Simulation summary

Task: estimate the PBEsol result for hexagonal lithium phosphide in P6₃/mmc (P = 9 GPa).
Answer: V/N 12.4 Å³ per atom
In experiments on Li3P (P63/mmc) at ambient pressure, the volume is 14.63 Å³/atom (167 K, diffraction).

Q: What does DSH give for tetrafluoroethylene (C₂F₄) in P2₁/c (P = 2 GPa)?
A: The calculated VBM–CBM gap is 9.90 eV.

Q: What does r2SCAN give for IrRh₂Pt in I4/mmm?
A: The ρ(300 K) is 7.5 micro-ohm cm.

Task: estimate the PBEsol result for Cs₂K₂GaI₅ in C2.
Answer: mean K–neighbor distance (6 nearest neighbors) 3.585 Å and mean Cs–neighbor distance (6 nearest neighbors) 3.718 Å

Q: What does MS1 give for alpha-vanadium pentoxide ((100) biaxial strain, ε = +3%)?
A: The calculated smallest direct gap is 2.461 eV.
When unstrained V2O5 (Pmmn) is measured, the smallest direct gap is 2.3 eV (powder, diffuse reflectance).

Task: estimate the r2SCAN result for AgBiSTe in R3m (on the lattice of NaBiSTe).
Answer: mean distance to the closest neighbouring atom 2.839 Å and mean Ag-site bond distance (CN = 3) 2.627 Å

Task: estimate the PBEsol result for Pd2AuIn2 in P3m1.
Answer: electronic DOS in a window of about ±0.2 eV centered on the Fermi energy 0.391 states/eV per atom, arithmetic mean of the Voigt and Reuss shear moduli 27.23 GPa, Young's modulus (Voigt–Reuss–Hill average) 76.11 GPa, C11 168.5 GPa, C12 111.6 GPa and C13 77.20 GPa

Task: estimate the HSE06+D3(BJ) result for Sc₄Ge₂Br₃Cl in Cm (remark: doubtful).
Answer: calculated smallest direct gap 0.255 eV